First-principles data

compound; space group; system; expt.; functional; average volume per atom [Å³/atom]
triclinic Ba4PbBi3O12; No. 2; -; -; r2SCAN; 16.4
monoclinic Sb2AsSe2; No. 12; -; -; r2SCAN+D4; 26.8
orthorhombic SrIrSn2; No. 63; spin polarization neglected; -; r2SCAN+rVV10; 23.9
triclinic MgMoO4·H2O; No. 2; -; volume = 11.79 Å³/atom (diffraction); r2SCAN; 11.8
monoclinic Cu2HgSnSe2S2; No. 5; -; -; HSE06; 23.2
cubic Cu3VTe4; No. 215; -; -; HSE06; 26.7
Co2TeSeBr2; Pmm2; -; -; r2SCAN+rVV10; 22.0
orthorhombic Sc4P3S; No. 65; -; -; r2SCAN; 18.5
tetragonal Pt2MnAl; No. 139; -; -; r2SCAN; 14.7
monoclinic VSCl; No. 12; -; -; r2SCAN+rVV10; 20.0
monoclinic SrNb2O6; No. 15; -; SrNb2O6 (P21/c): volume = 13.18 Å³/atom (diffraction); r2SCAN+rVV10; 12.7
hexagonal Hf2CSb; No. 194; -; -; r2SCAN; 17.3
cubic HfTaTc2; No. 225; -; -; r2SCAN; 16.5
orthorhombic Pt3Si2; No. 63; -; -; r2SCAN; 15.0
CaRh; Cmcm; -; -; r2SCAN; 20.5
rhombohedral ScAlO3; No. 161; -; ScAlO3 (Pnma): volume = 9.30 Å³/atom (293 K, diffraction); r2SCAN; 9.7
Na2Gd2Ti3O10; I4/mmm; -; -; r2SCAN; 12.0
La2Ni2Te; P-6m2; -; -; r2SCAN+rVV10; 24.9
orthorhombic Ti3GeO8; No. 21; -; -; r2SCAN; 11.2
rock-salt MnO; -; -; volume = 10.96 Å³/atom (diffraction); r2SCAN+rVV10; 10.7
Ca5Rh2; C2/c; -; -; r2SCAN; 28.1
HoFe2Al; Pmma; -; -; r2SCAN; 17.0
tetragonal Mg2CdZnSe4; No. 121; -; -; r2SCAN; 25.9
rhombohedral NbV2C2; No. 166; -; -; r2SCAN; 11.1
orthorhombic Mn3Al4; No. 71; -; -; revTPSS; 13.0
rhombohedral MgZnTeSe; No. 160; -; -; r2SCAN+rVV10; 27.3
RhPt3; I4/mmm; -; -; r2SCAN; 15.0
orthorhombic RaTeO4; No. 60; -; -; r2SCAN; 18.1
Ti2V2C3; C2/m; -; -; r2SCAN; 10.8
orthorhombic TlCu2O2; No. 74; -; volume = 14.99 Å³/atom (diffraction); r2SCAN; 15.0
Li2ZrTeO6; R3; -; volume = 10.69 Å³/atom (diffraction); PBE0; 10.7
monoclinic CaTiGeO5; No. 15; -; -; HSE06; 12.1